Computed values

crystal & space group & case & theory & result & lab value \\
\hline
Y2PbSnGe2(001) surface & Pmmn & - & r²SCAN & E_vac − EF 4.14 eV & - \\
SrSi6N8 & Pmn21 & - & r²SCAN & compression modulus 172 GPa & - \\
ScIrTe4 & P2/m & - & r²SCAN+D4 & crystallographic density Dx 7.59 g/cc; ΔE vs. competing phases 165 meV/atom; total density of states (TDOS) at EF 0.52 per eV per atom & - \\
LiTaTeO6 & P-31c & - & r²SCAN & E_f -2.00 eV per atom & - \\
CuInZr2S6(001) surface & P21/m & slab: large & the study of adsorption in HSE06+D4 (starting from r²SCAN+rVV10's structures) & ΔE_ads(CO) at the HSE06-D4 level -0.94 eV & - \\
wurtzite-derived Zn2PN3 & - & - & derived from HSE06, and from the study of doping limits (r²SCAN, against HSE06's band edges) & Fermi energy range ΔEF between the two doping limits 2.97 eV & - \\
BaMgTe2 & Pnma & - & r²SCAN+rVV10 & E_f -1.55 eV per atom & - \\
SbAsO4 & P21/m & - & r²SCAN & crystallographic density Dx 4.72 g/cc; ΔE vs. competing phases 21 meV/atom; cohesion energy 4.17 eV per atom & - \\
Zr6ZnSb2(10-11) surface & P-62m & - & r²SCAN & γ_surf 1.79 J m⁻² & - \\
Zr2TaCN2 & I4/mmm & - & r²SCAN & volume per atom 11.8 Å³ per atom & - \\
CsLiO & Cmce & - & G0W0 with spin-orbit coupling & calculated band-gap energy 4.36 eV & - \\
Zn(OH)Cl & Pbca & - & derived from HSE06, and from the study of self-trapping (r²SCAN+rVV10, with the carrier's self-interaction removed), with any spin-orbit correction & calculated Eg (incl. any SOC shift) − STH level depth 3.06 eV & - \\
Ti3Fe3AlSb3(100) surface & Imm2 & no spin & r²SCAN & γ_surf 1.64 J m⁻² & - \\
Cu6ZnO8 & P-1 & - & a learned potential, on a structure that the potential relaxed and DFT didn't & V_MLIP (MLIP-relaxed geometry, not DFT-relaxed) 10.38 Å³ per atom; formation energy from a machine-learning potential on its own relaxed structure without DFT relaxation -0.763 eV per atom; machine-learned force field energy above the hull of competing phases (MLFF-optimised geometry, not optimised by DFT) 92 meV/atom & - \\
scheelite ScVO4 & - & - & HSE & calculated band-gap energy 3.97 eV & ScVO4 (I41/amd): optical gap = 3.49 eV (77 K, lowest band of the luminescence excitation spectrum) \\
K2SbAsF10 & P-1 & - & r²SCAN+rVV10 & single-particle level of the hole polaron measured from the VBM 3.26 eV; self-trapping energy for holes 1.50 eV & - \\
Li4Ca3AlPN6 & P2/m & - & r²SCAN & E_f -1.04 eV per atom & - \\
Ge3TeSe2 & P3m1 & - & G0W0 with spin-orbit coupling & calculated band-gap energy 0.63 eV & - \\
Nb4O9(O2) & P1 & - & derived from HSE06, and from the study of self-trapping (r²SCAN, with the carrier's self-interaction removed), with any spin-orbit correction & calculated Eg (incl. any SOC shift) − STH level depth 1.54 eV & - \\
RbTl3Cl2F2(01-15) surface & R-3m & - & r²SCAN+rVV10 & γ_surf 0.24 J m⁻² & - \\
Zr2Pb & Pnma & - & r²SCAN & E_f -0.32 eV per atom & - \\
Mg9Sb2Te6 & P-42m & - & r²SCAN+rVV10 & crystallographic density Dx 3.75 g/cc; ΔE vs. competing phases 82 meV/atom; cohesion energy 2.96 eV per atom & - \\
Y3HfN4 & R-3m & - & r²SCAN & magnetization M 0.00 Bohr magnetons per atom & - \\
Ba2Ir9Al9 & Amm2 & - & r²SCAN+rVV10 & compression modulus 157 GPa & - \\
BaLa2NiO5 & P-421m & - & r²SCAN+U & crystallographic density Dx 6.64 g/cc; ΔE vs. competing phases 45 meV/atom & - \\
Ti2VMo3Os & Pnma & - & r²SCAN & average energy of a set of vacancies 3.08 eV & - \\
Na4TeO5(11-1) surface & P-1 & - & r²SCAN & γ_surf 0.63 J m⁻² & - \\
AgSO3 & P321 & - & r²SCAN+rVV10 & volume per atom 14.4 Å³ per atom & - \\
inverse spinel Mg2TiO4 & Imma & oxygen vacancy & the study of a defect (r²SCAN, against HSE06's band edges, with one trapped carrier's self-interaction removed) & mid-gap defect formation energy in the most favourable chemical-potential limit -1.35 eV & - \\
Al32As31I & P-43m & - & r²SCANh & crystallographic density Dx 3.75 g/cc & - \\
BeSiN2 & Pmc21 & - & r²SCAN & vertical energy gap from the conduction band edge to the next band up 2.85 eV; closest approach in energy of the top valence band to the next lower band around the VBM 0.05 eV; mh* along the lightest direction 0.87 m0; effective hole mass mh* along the direction of largest mass 5.77 m0; energy separation between the VBM and the opposite-spin valence band edge 0.00 eV; energy separation to the next band at the valence band maximum 0.10 eV & - \\
BiTi11Ge11TaO48 & Amm2 & - & HSE & E_f -2.37 eV per atom & - \\